formula	space group	system	method	remark	result	experiment
Cu2Sb2Se5	-	sheet, -2% biaxial strain in its plane	vdW-DF-cx	-	work function φ 4.92 eV	-
ordered PbS₀.₅Se₀.₅	#123	+1% [001] uniaxial strain	BLYP	-	V/N 30.7 Å³/atom	-
LiNaClBr	R3m	+1.5% biaxial strain in the (0001) plane	PBE+D3	-	V/N 21.7 Å³/atom	-
zirconium nitride (ZrN)	#194	-	rev-vdW-DF2	doubtful	mean carrier speed at the Fermi energy 4.677 10⁵ m/s	-
Al2PAs	R3m	-	r2SCAN+D3(BJ)	-	direction-averaged hole mass mh (harmonic mean) 0.311 mₑ	-
ordered W₀.₇₅Mo₀.₂₅O₃	#25	+3% [010] uniaxial strain	r2SCAN meta-GGA	-	ΔE vs. the undeformed cell 8.862 meV/atom; applied uniaxial stress (σ > 0 for tension) 6.884 GPa	-
titanium niobium nitride (Ti₄NbN₅)	#12	+2% [100] uniaxial strain	DFT (PBE)	-	electronic DOS in a window of about ±0.2 eV centered on the Fermi energy 0.440 states/eV per atom; ΔE vs. the undeformed cell 4.457 meV/atom; applied uniaxial stress (σ > 0 for tension) 7.351 GPa	-
In₂CuGeO₆	#187	biaxial ε∥ = +3%, (112̄0) plane	DFT-LDA	-	max. atomic spin moment ms 0.570 μ_B; ΔE vs. the undeformed cell 10.61 meV/atom; avg. in-plane stress (+ = tension) 5.236 GPa	-
Ga₂ScBN₄	#6	-	optB88-vdW	-	theoretical min. direct gap 2.304 eV	-
yttrium ruthenium iron silicide (Y₂RuFeSi₂)	#115	-	LDA (VWN)	-	electronic DOS in a window of about ±0.2 eV centered on the Fermi energy 0.841 states/eV per atom	-
Fe	#139	-	EAM (force field)	doubtful	V/N 11.9 Å³/atom	Fe (Im-3m): volume = 11.77 Å³/atom (300 K, diffraction)
platinum zinc germanide (Pt₃Zn₃Ge₂)	#6	biaxial ε∥ = -1.6%, (001) plane	DFT (PBEsol)	-	distance from Ge to its farthest first-shell neighbor 2.698 Å; out-of-plane strain normal to (001) 2.867 %	-
intermetallic Rh₂Bi	#225	-	DFT (PBEsol)	-	electronic DOS in a window of about ±0.2 eV centered on the Fermi energy 0.468 states/eV per atom; mean carrier speed at the Fermi energy 6.305 10⁵ m/s; G_VRH 37.92 GPa; aggregate Young's modulus Y (VRH) 105.2 GPa; stiffness matrix element C11 204.3 GPa; stiffness matrix element C12 130.9 GPa	-
ordered MoSe₀.₅Te₁.₅	#156	biaxial ε∥ = -0.75%, (0001) plane	rev-vdW-DF2	-	V/N 23.8 Å³/atom	-
magnesium antimonide (Mg₃Sb)	#221	-	r2SCAN meta-GGA	doubtful	mean carrier speed at the Fermi energy 8.719 10⁵ m/s	-
WSbI	#187	-	DFT-LDA	-	E_f 0.36 eV atom⁻¹	-